Simulation summary

SnWMoS₆, neutral sulfur vacancy (VS) (next to 1 Sn and 2 W) in a sheet, 27-atom cell, from the pure elements by DFT-r2SCAN => formation energy 2.34 eV
Hf5Ge3 (P63/mcm), Ag substituting for Hf (8-fold site), 1 in 20 by vdW-DF (remark: doubtful: it includes the strain energy of another functional's geometry) => ΔE_sub 1.74 eV
Ti₂TaMo₃ (P3m1) by EAM (force field) => polycrystalline shear modulus in the Voigt-Reuss-Hill approximation 76.37 GPa, isotropic Young's modulus in the Voigt–Reuss–Hill (VRH) scheme 200.9 GPa, C11 300.3 GPa, C12 138.1 GPa, C13 114.7 GPa, C33 298.0 GPa
1T-platinum disulfide, tantalum substitutional on platinum (TaPt), 1 in 9 by r²SCAN-L (remark: doubtful: it includes the strain energy of another functional's geometry) => ΔE_sub -1.31 eV
ZrTa₄C₃ (P6₃/mmc), hafnium substitutional on zirconium (HfZr), 25% Hf by DFT-r2SCAN => D(E) averaged from about 0.4 eV below to about 0.4 eV above E_F 0.469 states/eV per atom
MnBi₂S₄ (I4₁/amd), cadmium substitutional on bismuth (CdBi), 1 in 8 by DD-r²SCANH => computed largest spacing between adjacent energy levels near the Fermi level 1.904 eV, computed energy gap between occupied and unoccupied states 0.000 eV
B₅N₃As₂ (Cm), aluminum substitutional on boron (AlB) (site 3 of 5), 10% Al by r²SCAN-L => computed energy gap between occupied and unoccupied states 0.000 eV
Hf₃Zr₅C₂N₂ (C2) by DFT-PBEsol => computed VBM–CBM gap 0.00 eV
CaPtSi (P213), (001) surface, 6.3 Å film by DFT-PBEsol => surface energy γ 1.38 J/m²
SrV₄O₁₀ (P1̄), palladium substitutional on vanadium (Pd(V)) (site 2 of 4), 1 in 8 by DFT-PBEsol (remark: doubtful) => ΔE_sub 7.16 eV
Mn2Ga5 (P4/mbm), (100) surface, 8.7 Å film by r²SCAN+rVV10 => D(E) averaged from about 0.2 eV below to about 0.2 eV above E_F 0.425 states/eV per atom, near-E_F spin polarization -16.18 %, largest local magnetic moment (spin contribution) 3.780 μ_B
BaMgAsH (P3m1), (11-20) surface, 6.8 Å film by TASK => electron affinity 1.06 eV
BeZnTe2 (Cm) by DFT-PBEsol (remark: doubtful) => electron effective mass 0.55 mₑ
In₃Al₂N₄As (Cm), lead substitutional on aluminum (PbAl) (next to 1 N), 1 in 6 by DFT-HSE06 => D(E) averaged from about 0.4 eV below to about 0.4 eV above E_F 0.081 states/eV per atom
CsSnS3, (110) film, about 7 Å thick by DFT-HSE06 => electron affinity 2.66 eV
rubidium indium molybdate (P3̄m1), neutral rubidium self-interstitial (Rbᵢ), 36-atom cell by DFT-r2SCAN => largest displacement magnitude among host-lattice atoms 0.130 angstrom
4H-tin disulfide (P6₃mc) by GW (G₀W₀@r²SCAN) => computed largest spacing between adjacent energy levels near the Fermi level 2.304 eV, computed energy gap between occupied and unoccupied states 2.304 eV [expt.: band gap 2.22 eV (4-layer polytype, optical absorption)]
NbO2I (Pnma) by HSE06+D3(BJ) (remark: doubtful: it includes the strain energy of another functional's geometry) => E_form -2.21 eV atom⁻¹
Na₂Li₂ZrO₄ (C2/m) by MACE-MPA-0+D3(BJ) (machine-learned potential) => cell volume per atom 12.1 Å^3/atom
NbMoAl₂ (P4mm) by TM => D(E) averaged from about 0.4 eV below to about 0.4 eV above E_F 0.702 states/eV per atom, formation energy referenced to the P4/nmm phases of MoAl and NbAl -1.035 meV atom⁻¹
L12 TaRh₃, iron substitutional on rhodium (FeRh), 1 in 24 by DFT-HSE06 => D(E) averaged from about 0.4 eV below to about 0.4 eV above E_F 0.368 states/eV per atom, near-E_F spin polarization 9.52 %, net magnetic moment of the simulation cell (spin only) 2.426 μ_B, largest local magnetic moment (spin contribution) 3.244 μ_B
InGaSeTe (P3m1), freestanding sheet, 2 layers by r²SCAN+D3(BJ) (remark: doubtful) => ionization potential 5.53 eV
Nb2NiAl3 (P63/mmc), neutral Al-on-Nb antisite, 36-atom cell, from the pure elements by r²SCAN+rVV10 (remark: doubtful: it includes the strain energy of another functional's geometry) => formation energy 1.57 eV
La₂ZnPtO₆ (C2/m), gallium substitutional on zinc (GaZn), 1 in 4 by DFT-HSE06 => computed energy gap between occupied and unoccupied states 0.034 eV
Au₆In₂Sn (C2/m) by PET-OMat-S (machine-learned potential) => lowest optical phonon frequency at Γ (imaginary shown as negative) 13.82 cm^-1
CaAu6Zn6 (C2/m) by DFT-r2SCAN => D(E) averaged from about 0.4 eV below to about 0.4 eV above E_F 0.276 states/eV per atom
Ti2Ru (Cmcm), (010) surface, 13.2 Å film by DFT-HSE06 => computed VBM–CBM gap 0.00 eV
Fe₃CoPt₂Ni₆ (Pm) by r²SCAN+rVV10 => D(E) averaged from about 0.4 eV below to about 0.4 eV above E_F 0.791 states/eV per atom, near-E_F spin polarization -60.36 %, largest local magnetic moment (spin contribution) 3.138 μ_B
La3SnSb2 (Immm), (010) surface, 9.7 Å film by HSE12s => workfunction 4.11 eV
InCrS3, sheet by vdW-DF-C09 => ionization potential 5.97 eV
RbCo₂Se₂ (101) surface (I4/mmm), 7.4 Å film by DFT-HSE06 (remark: doubtful: it includes the strain energy of another functional's geometry) => surface energy γ 0.37 J/m²
Ta₂AuAl (110) surface (P4mm), 4.0 Å film by DFT-PBEsol => D(E) averaged from about 0.2 eV below to about 0.2 eV above E_F 0.905 states/eV per atom